DFT results

a hybrid's calculation of manganese's light (HSE06 ΔSCF on r²SCAN+U's structure, scaled to measurement) run on Ba4MgTa10O30 in Imm2, #44 finished: Mn²⁺ emission energy = 1.917 eV
a hybrid's calculation of manganese's light (HSE06 ΔSCF on r²SCAN+U's structure, scaled to measurement) run on CdZn2S3 in Cc, #9 finished: Mn²⁺ emission energy = 2.144 eV
a hybrid's calculation of manganese's light (HSE06 ΔSCF on r²SCAN+U's structure, scaled to measurement) run on MgZn2Se3 in Cc, #9 finished: Mn²⁺ emission energy = 2.175 eV
a hybrid's calculation of manganese's light (HSE06 ΔSCF on r²SCAN+U's structure, scaled to measurement) run on Rb3Mg2Cl7 in I4/mmm finished: Mn²⁺ emission energy = 2.158 eV